{"compound": "yttrium nickel boride (YNi4B4)", "space_group": "P4_2/nmc", "method": "DFT-PBE", "a-axis lattice constant [angstrom]": 5.045, "length of lattice vector c [angstrom]": 7.029}
{"compound": "rock-salt YSb", "space_group": "Fm-3m", "system": "at 2 GPa", "method": "PET-OMAD-S (machine-learned potential)", "volume per atom [Å³ per atom]": 27.8, "experiment": "YSb (Fm-3m) at ambient pressure: volume 29.28 Å³/atom (diffraction)"}
{"compound": "ordered Si0.5Ge0.25Sn0.25", "space_group": "P3m1", "system": "-1.2% biaxial strain in the (10-10) plane", "method": "PET-MAD-S 1.6 (machine-learned potential)", "strain-induced change in total energy [meV atom⁻¹]": 2.846, "average of the two in-plane principal stresses (tension taken as positive) [GPa]": -1.650}
{"compound": "AgNaH2O2", "space_group": "Pm", "method": "PBE+D4", "electronic DOS in a window of about ±0.2 eV centered on the Fermi energy [states/eV per atom]": 0.039}